Simulation summary

crystal & symmetry & lab value & functional & result \\
\hline
Sn2Mg2As3P & C2, no. 5 & - & r2SCAN+rVV10 & formation energy -0.40 eV/atom \\
Zn3Te2Se & Cc, no. 9 & - & G0W0@r2SCAN (with r2SCAN's spin-orbit coupling added) & calculated least direct gap by G0W0 with spin-orbit coupling 2.28 eV; calculated excess of the least direct gap over the band gap by G0W0 with spin-orbit coupling 0.00 eV \\
Mn4LaSi2 & Cmmm, no. 65 & - & r2SCAN, at 300 K with vibrations & volume at 300 K with vibrations by r2SCAN 17.94 Å³ per atom \\
hexagonal triberyllium dinitride & - & Be3N2 (Ia-3): volume 6.75 Å³/atom (diffraction) & r2SCAN & volume 6.8 Å³/atom \\
NiZrSb & Pnma, no. 62 & - & LDA & volume 17.0 Å³/atom \\
defect chalcopyrite cadmium selenogallate & I-4, no. 82 & - & r2SCAN & magnetic moment 0.00 μB/atom \\
sphalerite-type cadmium(II) selenide & - & CdSe (P63mc): volume 28.05 Å³/atom (diffraction) & r2SCAN & volume 28.9 Å³/atom \\
KRhCd3 & Imma & - & r2SCAN & formation energy -0.13 eV/atom \\